Computed values

At the LDA level, HfW3Mo2N6 in C2/m (at 4 GPa) shows an average DOS within approximately ±0.4 eV of the Fermi level of 0.354 states/eV per atom.
According to HSE06@PBE, GaAlO3 in R-3 (+1.6% biaxial strain in the (0001) plane, other dimensions held) has a calculated direct band gap of 5.120 eV. When GaAlO3 (alloy, R-3c) is measured, the band gap is 6.45 eV (film, XPS energy-loss onset).